First-principles data

HfO$_{2}$(100) slab [P4$_{2}$/nmc], 5.4 Å thick film by PBE => valence band maximum below the vacuum level 4.81 eV
GaN(10$\bar{1}$0) slab, 11.0 Å thick film by r²SCAN => valence band maximum below the vacuum level 5.88 eV; vs observed: GaN (P63mc): ionisation energy = 7.5 eV (p-type; sum of electron affinity and band gap)
SrZrO$_{3}$(100) slab [Pnma], 8.7 Å thick film by WC => valence band maximum below the vacuum level 5.83 eV
SnO2 [P3121], (0001) surface, 10.4 Å film by PBE+D3(BJ) => valence band maximum below the vacuum level 7.18 eV; vs observed: SnO2 (rutile, P42/mnm): ionisation energy = 8.5 eV
ZrSiC2 [P3m1], (11-20) surface, 6.6 Å film by r²SCAN+SOC => valence band maximum below the vacuum level 3.92 eV
PbSeO3 [P21/m], (001) surface, 19.2 Å film by PBE => valence band maximum below the vacuum level 5.74 eV
ordered GeS$_{0.5}$Se$_{0.5}$ [Pmc2$_{1}$], atomically thin sheet, thickness of 2 layers by rev-vdW-DF2 (remark: doubtful) => valence band maximum below the vacuum level 4.76 eV; vs observed: GeS0.5Se0.5 (alloy, Pnma): ionisation energy = 5.6 eV (XPS)
Cd$_{2}$HgTe$_{3}$(100) slab [I$\bar{4}$m2], 4.7 Å thick film by LDA => valence band maximum below the vacuum level 5.45 eV
BN [F-43m], (110) surface, 9.0 Å film by WC => valence band maximum below the vacuum level 6.81 eV
rock-salt AgCl [Fm-3m], (001) surface, 8.4 Å film by PBEsol => valence band maximum below the vacuum level 5.64 eV; vs observed: AgCl (Fm-3m): ionisation energy = 6 eV (photoemission threshold)
Bi$_{2}$Te$_{3}$, atomically thin sheet by HSE06 => valence band maximum below the vacuum level 5.83 eV
Cs2PtI6 [Fm-3m], (111) surface, 19.5 Å film by HSE06@PBE => valence band maximum below the vacuum level 6.00 eV
ordered InSe$_{0.5}$S$_{0.5}$ [P6$_{3}$mc], atomically thin sheet, thickness of 3 layers by HSE06@PBE (remark: doubtful) => valence band maximum below the vacuum level 5.87 eV
ordered In$_{0.4}$Ga$_{0.4}$Al$_{0.2}$P(11$\bar{2}$0) slab [R3m], 4.0 Å thick film by r²SCAN => valence band maximum below the vacuum level 5.85 eV
InGaP2 [P3m1], (11-20) surface, 4.0 Å film by PBEsol+D3(BJ) => valence band maximum below the vacuum level 5.60 eV
ordered MoS$_{1.5}$Se$_{0.5}$ [C2/m], atomically thin sheet, 1-layer slab by LDA (remark: doubtful) => valence band maximum below the vacuum level 5.63 eV
ordered PbS$_{0.8}$Se$_{0.2}$(010) slab [C2/m], 8.6 Å thick film by PBE => valence band maximum below the vacuum level 4.67 eV
BeZn$_{2}$S$_{3}$(11$\bar{2}$0) slab [P3m1], 3.7 Å thick film by LDA => valence band maximum below the vacuum level 6.61 eV
CaGa$_{2}$P$_{2}$(11$\bar{2}$0) slab [P6$_{3}$/mmc], 7.7 Å thick film by PBEsol => valence band maximum below the vacuum level 3.70 eV
cubic Ag$_{2}$O(111) slab, 10.9 Å thick film by PBEsol => valence band maximum below the vacuum level 5.05 eV
ZnSnPAs [R3m], (11-20) surface, 4.1 Å film by PBEsol => valence band maximum below the vacuum level 5.35 eV
PbBr$_{2}$ [Cmce], atomically thin sheet, thickness of 4 layers by HSE06@PBE => valence band maximum below the vacuum level 7.41 eV
CdS [P63/mmc], (11-20) surface, 3.8 Å film by HSEsol => valence band maximum below the vacuum level 7.05 eV; vs observed: CdS (P63mc): ionisation energy = 7.21 eV
Li2NbBiO6 [R-3], (11-20) surface, 5.2 Å film by HSE06@PBE => valence band maximum below the vacuum level 7.98 eV
MgTe$_{3}$(100) slab [P$\bar{4}$2$_{1}$m], 3.9 Å thick film by RPBE => valence band maximum below the vacuum level 4.69 eV
low quartz (SiO$_{2}$), (0001) face, 5.5 Å thick film by PBE => valence band maximum below the vacuum level 8.25 eV; vs observed: SiO2 (amorphous): ionisation energy = 9.4 eV
4H-CdI$_{2}$, atomically thin sheet, thickness of 2 layers by LDA => valence band maximum below the vacuum level 6.38 eV
Be$_{2}$YN$_{2}$Br(11$\bar{2}$0) slab [P$\bar{6}$m2], 7.8 Å thick film by PBE (remark: doubtful: the cells may differ in a second way, such as a distortion that only some of them made, so their differences needn't come from the stated change) => valence band maximum below the vacuum level 3.64 eV
beta-HgS [F-43m], (110) surface, 16.7 Å film by r²SCAN => valence band maximum below the vacuum level 5.74 eV; vs observed: HgS (phase not stated): ionisation energy = 5.9 eV (photoelectric threshold)
Cs$_{2}$S$_{3}$(100) slab [Cmc2$_{1}$], 11.4 Å thick film by PBEsol => valence band maximum below the vacuum level 4.28 eV
BSbO$_{4}$(100) slab [I$\bar{4}$], 12.0 Å thick film by rSCAN => valence band maximum below the vacuum level 6.78 eV
CdBeSeTe(11$\bar{2}$0) slab [P3m1], 10.4 Å thick film by PBE => valence band maximum below the vacuum level 5.52 eV